Calculated properties

GGA-PBEsol run on ordered AgI0.25Cl0.75 in No. 221 finished: B0 = 54 GPa
DFT-LDA run on Ca2 Pb3 Sn1 Te6 in No. 5 finished: heat of formation = -0.8 eV per atom
GGA-PBEsol run on Mg3 Se2 Te3 Zn2 in No. 160, +3% biaxial strain in the (10-10) plane, other dimensions held finished: computed lowest direct band-gap energy E_dir = 0.666 eV
PBEsol+D3(BJ) run on Ba1 Ga2 H2 in No. 164 finished: heat of formation = -0.6 eV per atom
HSE run on LaFeGe3 in I4mm, -2.25% biaxial strain in the (001) plane, other dimensions held finished: lowest optical-branch frequency at the BZ center (negative for an imaginary mode) = 111.1 cm-1
SevenNet-0 (machine-learned potential) run on Mg2CdZnO4 in P-4m2 finished: VRH shear modulus G = 35.06 GPa, Young's modulus (Voigt–Reuss–Hill average) = 95.21 GPa, C11 = 176.9 GPa, C12 = 59.10 GPa, C13 = 100.2 GPa, C33 = 131.6 GPa
GGA-PBEsol run on Ba1 Mg2 Sb2 in No. 139 finished: V/N = 30 A^3/atom [observed: Ba1 Mg2 Sb2 (P-3m1): volume 31.92 Å³/atom (diffraction)]
r²SCAN run on As2 Ba3 Sb2 Sr1 Zn2 in No. 6 finished: V/N = 34 A^3/atom
HSE run on Sc2TaNbGe2 in P-4m2 finished: lowest optical-branch frequency at the BZ center (negative for an imaginary mode) = 119.0 cm-1
AM05 run on Mg1 O1 Sr3 in No. 221 finished: B0 = 37 GPa
BLYP run on TaRu3 in Pm-3m finished: heat of formation = -0.2 eV per atom
r²SCAN run on AlP in P42/mnm, +1.5% biaxial strain in the (100) plane finished: V/N = 22 A^3/atom
GAM run on Al2 Co2 Si1 Sn1 in No. 74 finished: magnetization M = 0.2 Bohr magnetons per atom
rSCAN run on YZrSn4 in F-43m (remark: doubtful: it includes the strain energy of another functional's geometry) finished: heat of formation = 0.1 eV per atom
GGA-PBEsol run on Ag1 Ga1 Hf2 in No. 225 finished: average DOS within approximately ±0.2 eV of the Fermi level = 0.413 states/eV per atom, ⟨vF⟩ = 2.365 10⁵ m/s, C11 = 132.5 GPa, C12 = 133.0 GPa, C44 = 66.37 GPa
PET-OMat-S (machine-learned potential) run on C5 Ta2 V2 W1 in No. 156 finished: B0 = 305 GPa
DFT-LDA run on Al3NPAs in Imm2 finished: V/N = 17 A^3/atom
r²SCAN run on Ag4 Au1 Sn1 in No. 5, -1.2% uniaxial strain along [001] (remark: without LO-TO splitting) finished: highest-frequency Γ mode without LO–TO splitting = 155 cm-1
PET-MAD-S 1.6 (machine-learned potential) run on ordered PbSe0.8Te0.2 in No. 166 finished: lowest optical-branch frequency at the BZ center (negative for an imaginary mode) = 27.43 cm-1
r²SCAN run on BaCaAg2As2 in P-3m1, -2% biaxial strain in the (11-20) plane finished: ΔE vs. the undeformed cell = 6.915 meV atom⁻¹, average in-plane stress (tensile positive) = -2.321 GPa
r²SCAN run on Zr8AgAuIn2 in C2/m, +2% biaxial strain in the (001) plane finished: lowest optical-branch frequency at the BZ center (negative for an imaginary mode) = 60.37 cm-1
DFT-LDA run on Nb1 Pt3 in No. 123 finished: heat of formation = -0.5 eV per atom
GGA-PBEsol run on Sr2NbO4 in I4/mmm, +2% uniaxial strain along [110] finished: average DOS within approximately ±0.2 eV of the Fermi level = 0.403 states/eV per atom, ΔE vs. the undeformed cell = 2.317 meV atom⁻¹, stress along the uniaxial loading direction (positive for tension) = 2.560 GPa
HSE run on Sn3NO4F3 in R3 (remark: without LO-TO splitting) finished: highest-frequency Γ mode without LO–TO splitting = 1425 cm-1
r²SCAN run on CaCu2Ga3 in P6/mmm finished: V/N = 17 A^3/atom
r²SCAN run on Rh4ZnGe2 in P4/mmm finished: average DOS within approximately ±0.2 eV of the Fermi level = 0.312 states/eV per atom
r²SCAN run on Ca2 Hf1 Ir4 Zr3 in No. 21 finished: heat of formation = -0.8 eV per atom
PET-OMAD-S (machine-learned potential) run on Ir1 Rh3 Sb4 Ti4 in No. 215 finished: heat of formation = -0.8 eV per atom
HSE06+BSE run on Bi1 Lu2 O6 Sb1 in No. 146, -1% biaxial strain in the (0001) plane finished: n at 589 nm including e–h interaction = 2.438
GGA-PBEsol run on Br1 Cs1 F2 Sn1 in No. 8, +1.5% uniaxial strain along [010], other dimensions held (remark: without LO-TO splitting) finished: highest-frequency Γ mode without LO–TO splitting = 394 cm-1
GGA-PBEsol run on wolframite-type magnesium molybdate in No. 13, at 4 GPa (remark: without LO-TO splitting) finished: highest-frequency Γ mode without LO–TO splitting = 902 cm-1
r²SCAN run on Al5NAs4 in Imm2 finished: lowest optical-branch frequency at the BZ center (negative for an imaginary mode) = 80.22 cm-1